DFT results

Q: What does DFT-PBE give for CoNi2Pd [C2/m] (+2% axial strain along [100] at fixed cross-section)?
A: The net moment is 0.87 μB/atom.

Task: estimate the PBE0 result for As6GaIn6Sb [R3m] (under an applied pressure of 1 GPa).
Answer: theoretical smallest direct gap 0.714 eV

Q: What does PBE+D3(BJ) give for Mo2S8VW [P-6m2]?
A: The energy of formation is -1.00 eV/atom.

Task: estimate the DFT-PBE result for Cd6S7Zn [I-4m2] (-3% isotropic strain within the (110) plane).
Answer: mean electron mass 0.15 m_e

Task: estimate the MACE-MPA-0 (machine-learned potential) result for B6NP3Sb2 [P3m1].
Answer: volume 12.8 Å³/atom

Task: estimate the PET-OMat-S (machine-learned potential) result for Li2Sb [P4/nmm].
Answer: energy of formation -0.49 eV/atom

Q: What does PBEsol0 give for O4TiZr [Cmmm] (in the unit cell of HfZrO4)?
A: The theoretical smallest direct gap is 4.307 eV.
When unstrained O4TiZr (alloy, Pbcn) is measured, the band gap is 3.65 eV (diffuse reflectance at room temperature).

Q: What does SCAN give for CaLiMg2 [P4/mmm] (+2.4% isotropic strain within the (001) plane)?
A: The density of states within about 0.2 eV of the Fermi level is 0.519 states/eV per atom and the mean in-plane stress, positive in tension is 1.064 GPa.